rhombohedral Sb [R-3m]
functional: AM05
remark: doubtful: the k-mesh, or the interpolation on it, may be too coarse
N(E) within ~0.4 eV of EF: 0.196 states/eV per atom

TaOs2Al [Fm-3m]
functional: LDA
lowest optical phonon frequency at Γ (imaginary shown as negative): 163.6 cm^-1

cubic Zr4Co7Ge6 [No. 229]
functional: LDA
N(E) within ~0.4 eV of EF: 0.513 states/eV per atom

rhombohedral GaAlSe3 [No. 167]
functional: PBEsol
cell volume per atom: 21.5 Å³/atom

tetragonal ordered Sn0.5Ge0.5O [No. 99]
functional: HSE06@PBE
calculated minimum direct band gap: 2.608 eV

layered Cs3Sb2I9, +0.8% (0001) biaxial strain
functional: PBE
perpendicular strain ε⊥ along the (0001) normal: -0.572 %

monoclinic Na2In2GeS6 [No. 9], +0.8% [001] uniaxial strain
functional: PBEsol
cell volume per atom: 25.3 Å³/atom
experimental value: unstrained Na2In2GeS6 (Cc): volume = 25.07 Å³/atom (293 K, diffraction)

tetragonal NaLaS2 [No. 141], initial space group Fdd2, No. 43
functional: SevenNet-0+D3(BJ) (machine-learned potential)
E − E(I41/amd): 0.000 meV/atom

monoclinic MoPtS3Se [No. 6]
functional: LDA
remark: doubtful: it includes the strain energy of another functional's geometry
formation energy from the elements: -0.35 eV per atom

Y3In4N7 [C2/m]
functional: mBJ
remark: doubtful
directionally averaged hole effective mass (harmonic mean): 0.696 m₀

monoclinic ordered Sn0.5Si0.5O2 [No. 14], +2% [100] uniaxial strain, lateral dimensions fixed
functional: LDA
directionally averaged hole effective mass (harmonic mean): 1.485 m₀
E(ε) − E(0): 4.305 meV/atom
tension-positive uniaxial stress: 6.989 GPa

orthorhombic Ba2SrTi3O9 [No. 35]
functional: PBEsol
formation energy from the elements: -3.24 eV per atom